Calculated properties

ordered In₀.₅Ga₀.₅S, atomically thin sheet by DFT-PBEsol (remark: doubtful) => ionization potential 6.55 eV
trigonal elemental selenium [P3₂21] by DFT-r2SCAN => volume per atom 29.0 Å³/atom [experimental value: volume 26.10 Å³/atom (diffraction)]